compound & symmetry & case & functional & result & experiment \\
\hline
CaEuNH & R-3m & - & r2SCAN+U & ΔE(2+ → 3+) 0.33 eV per ion; (V_divalent − V_trivalent)/V_divalent 6.4 % & - \\
TcZnCu₂O₆ & P1̄ & - & DFT (r2SCAN) & mass density 5.94 g/cc; decomposition energy ΔEd (compound minus competing phases) 96 meV per atom; cohesive energy 4.41 eV atom⁻¹ & - \\
Eu₄H₃Cl₅ & P4̄2m & - & DFT (r2SCAN) & average volume per atom 21 Å^3/atom & - \\
Ca₇Si₂Sb₂ & R3̄m & - & DFT (r2SCAN) & mass density 2.72 g/cc; decomposition energy ΔEd (compound minus competing phases) 38 meV per atom; cohesive energy 3.47 eV atom⁻¹ & - \\
CaMnSn & P4/nmm & - & r2SCAN+rVV10 & maximum local magnetic moment 4.11 Bohr magnetons; μ0M 0.00 T; ferromagnetic stabilization energy relative to the lowest competing magnetic order -226 meV per magnetic atom & - \\
RbCaH3 & Pm-3m & - & hybrid DFT (HSE06) & calculated energy gap 4.5 eV & - \\
Li2V5F12 & R-3 & - & r2SCAN+U & ΔHf -2.9 eV atom⁻¹ & - \\
Sc₂Li₃S₄Cl & R3̄m & - & DFT (r2SCAN) & total magnetic moment per atom 0.0 μB/atom & - \\
HgBaOSe & P6₃mc & - & hybrid DFT (HSE06) & calculated energy gap 1.5 eV & - \\
orthorhombic lutetium manganite & - & - & DFT-PBE & maximum local magnetic moment 3.02 Bohr magnetons; μ0M 0.00 T; ferromagnetic stabilization energy relative to the lowest competing magnetic order -41 meV per magnetic atom & ordered moment = 3.37 μB (for Mn, 8 K, neutron powder diffraction) \\
CeIr5Ge2 & Immm & - & DFT (r2SCAN) & mass density 15.57 g/cc; decomposition energy ΔEd (compound minus competing phases) 59 meV per atom; cohesive energy 6.40 eV atom⁻¹; density of states at the Fermi level 0.66 per eV per atom & - \\
HgBiOS & C2/m & - & r2SCAN with spin-orbit coupling & r2SCAN spin splitting at the valence band maximum 0.000 meV; r2SCAN-calculated Rashba SOC parameter α of the VB edge 0.00 eV Å; conduction-band-edge spin splitting calculated with r²SCAN 0.000 meV; Rashba parameter at the conduction band minimum (r2SCAN) 0.00 eV Å; r2SCAN VBM valley splitting 0.000 meV & - \\
U₂KSe₆ & Immm & - & DFT-PBE & mass density 6.61 g/cc; decomposition energy ΔEd (compound minus competing phases) -29 meV per atom; cohesive energy 4.32 eV atom⁻¹; density of states at the Fermi level 1.21 per eV per atom & - \\
B2AsP & I-42d & - & DFT (r2SCAN) & ion-clamped dielectric constant (r²SCAN) 9.12 & - \\
LiCsF₂ & Ima2 & - & r2SCAN0 & total magnetic moment per atom 0.0 μB/atom & - \\
BiNiF6 & R-3 & - & hybrid DFT (HSE06) & Eg (HSE06) 0.45 eV & - \\
RuKI₃ & P6₃/mmc & - & r2SCAN+rVV10 & average volume per atom 34 Å^3/atom & - \\
InTl₄O₂Br₃ & P4̄m2 & - & r2SCAN+rVV10 & total magnetic moment per atom 0.0 μB/atom & - \\
LuB₂C₂ & Pbam & without spin polarization & DFT (r2SCAN) & mass density 7.38 g/cc; cohesive energy 6.90 eV atom⁻¹; density of states at the Fermi level 0.16 per eV per atom & - \\
InPt₂Na & Fm3̄m & - & DFT (r2SCAN) & ΔHf -0.4 eV atom⁻¹ & - \\
Cr2WO6 & P312 & - & r2SCAN+U & ΔHf -2.2 eV atom⁻¹ & - \\
CaMg₂S₃O₁₂ & P6₃/m & - & DFT (r2SCAN) & mass density 2.83 g/cc; decomposition energy ΔEd (compound minus competing phases) 6 meV per atom; cohesive energy 4.90 eV atom⁻¹ & - \\
Ta₃MnSe₈ & Imm2 & - & r2SCAN+rVV10 & maximum local magnetic moment 2.93 Bohr magnetons; magnitude of the spin polarization at the Fermi level 0.0 % & - \\
GdLaN₂ & R3̄m & - & DFT (r2SCAN) & mass density 7.92 g/cc; decomposition energy ΔEd (compound minus competing phases) 29 meV per atom; cohesive energy 6.00 eV atom⁻¹ & - \\
RbNaIn2O4 & P2/m & - & DFT (r2SCAN) & mass density 5.82 g/cc; decomposition energy ΔEd (compound minus competing phases) 64 meV per atom; cohesive energy 3.99 eV atom⁻¹ & - \\
D019 GaFe₃ & - & - & DFT (r2SCAN) & mass density 8.07 g/cc; cohesive energy 4.30 eV atom⁻¹; density of states at the Fermi level 0.492 per eV per atom & - \\
Y2ScIr & P21/c & - & DFT (r2SCAN) & total magnetic moment per atom 0.1 μB/atom & - \\
FeMnBaAs₂ & I4̄m2 & - & DFT-PBEsol & average volume per atom 20 Å^3/atom & - \\
Co₂Ta₃B₃Te & C2/m & - & r2SCAN+rVV10 & ΔHf -0.5 eV atom⁻¹ & - \\
half-Heusler SnCoTi & - & - & DFT-PBE & maximum local magnetic moment 0.34 Bohr magnetons; μ0M 0.18 T; magnitude of the spin polarization at the Fermi level 45 %; ferromagnetic stabilization energy relative to the lowest competing magnetic order 5 meV per magnetic atom & saturation moment per atom = 0.119 μB (C1_b half-Heusler) \\
Li3ScBr6 & C2/m & - & DFT (r2SCAN) & calculated energy gap 3.5 eV & - \\
Mn₂I₃F & C2 & - & r2SCAN+U+rVV10 & calculated energy gap 3.2 eV & - \\